DFT results

1. AlGa4In2P7 (Imm2): DFT-PBEsol (remark: doubtful) average high-frequency dielectric constant 10.51, n_avg (long-wavelength limit, mean over directions) 3.242
2. ZrRhBi (F-43m): DFT-r2SCAN E_form -0.84 eV/atom
3. Ga4CdP4Se (R3m), -0.5% [0001] uniaxial strain: DFT-PBEsol (remark: doubtful) average high-frequency dielectric constant 10.37, n_avg (long-wavelength limit, mean over directions) 3.220
4. Li2InScSe3S (P1): DFT (LDA) (remark: doubtful: it includes the strain energy of another functional's geometry) E_form -1.16 eV/atom
5. NiCo2Al3 (P4/mmm): PET-OMat-S (machine-learned potential) (remark: without LO-TO splitting) highest optical phonon frequency at Γ 364 cm⁻¹
6. ZnHg2Cu3 (P-3m1): r²SCAN+SOC V/N 14.9 Å^3/atom
7. AuCs3SeS (R3c): HLE16 me* 0.56 m₀
8. C15 Cr2Ti: DFT (LDA) density of states within about 0.2 eV of the Fermi energy 0.539 states/eV per atom
9. Ga5InSb6 (P3m1), (10-10)-plane biaxial strain: -3%: PET-OMat-S (machine-learned potential) (remark: without LO-TO splitting) highest optical phonon frequency at Γ 218 cm⁻¹
10. HgZn2Te3 (I212121): DFT-HSE06 (remark: doubtful: it includes the strain energy of another functional's geometry) excess enthalpy over a mechanical mixture of P6422 ZnTe and P6422 HgTe 10.73 meV/atom
11. AlGa3B3N7 (R3m): DFT-PBEsol hole effective mass (harmonic mean over directions) 0.656 m₀, GH 116.4 GPa, Young's modulus (Voigt–Reuss–Hill average) 300.0 GPa, elastic modulus C11 358.9 GPa, elastic modulus C12 187.5 GPa
12. LuYLa2O6 (P-6m2): DFT-HSE06 V/N 20.2 Å^3/atom
13. AlGaCu2Te4 (I-42m), lattice fixed to that of Cu2InAlTe4: DFT-HSE06 computed Eg^dir 0.925 eV; vs observed: AlGaCu2Te4 (alloy, I-42d): band gap = 1.65 eV (film, optical absorption)
14. Cd3Ti4 (P6/mmm): PBEsol+SOC net magnetic moment μ 0.09 Bohr magnetons per atom
15. Al2InTe3 (C2/m): DD-r²SCANH computed Eg^dir 2.438 eV
16. LaPtZn (P-6m2): DFT-PBEsol elastic modulus C13 63.69 GPa, elastic modulus C33 96.97 GPa, elastic modulus C44 23.72 GPa, Poisson's ratio (Voigt–Reuss–Hill average) 0.424, polycrystalline longitudinal sound velocity 3.309 km/s, transverse elastic wave velocity in the polycrystal 1.202 km/s
17. Ge6SiC (P3m1): PET-OMAD-S (machine-learned potential) E_form 0.31 eV/atom
18. Al4Co5Ge (P4/mmm): DFT-PBEsol B0 192 GPa
19. NbRuCuAl (F-43m): DFT-r2SCAN E_form -0.36 eV/atom
20. Mn6Ta3ZrHf2 (Cmmm): PBEsol+SOC density of states within about 0.4 eV of the Fermi energy 0.893 states/eV per atom, largest on-site spin moment 0.323 Bohr magnetons, max. abs. orbital moment on a single atom 0.010 Bohr magnetons
21. NiAs-type scandium monotelluride, (11-20)-plane biaxial strain: +1%: DFT-HSE06 V/N 25.6 Å^3/atom
22. diiron phosphide (I4/mcm): DFT-r2SCAN E_form -0.09 eV/atom; vs observed: Fe2P (P-62m): formation enthalpy = -38.3 kcal/mol (298 K)
23. CrVMoTaC2 (P4mm), -1% [110] uniaxial strain: DFT-PBEsol (remark: without LO-TO splitting) highest optical phonon frequency at Γ 711 cm⁻¹
24. Al3Ga5Sb7As (Pm): TM hole effective mass (harmonic mean over directions) 0.116 m₀
25. TiMoN2 (Pmmn): OFR2 density of states within about 0.2 eV of the Fermi energy 0.196 states/eV per atom
26. Ta7Zr (P4/mmm): HISS density of states within about 0.2 eV of the Fermi energy 1.133 states/eV per atom
27. ZnAuLa (P-6m2): TM E_form -0.57 eV/atom
28. Mg3ZnCd (Imm2), at 0.5 GPa: DFT-r2SCAN V/N 20.6 Å^3/atom
29. RbKAgNbO4 (I-4): r²SCAN+D3(BJ)-ATM E_form -1.99 eV/atom
30. ThK2Br6 (P-31m), +1% [11-20] uniaxial strain: HSEsol computed Eg 5.55 eV
31. Au3O (P-31m): DFT-HSE06 V/N 15.7 Å^3/atom
32. ZrTa5 (P2/m): mBEEF computed Eg 0.00 eV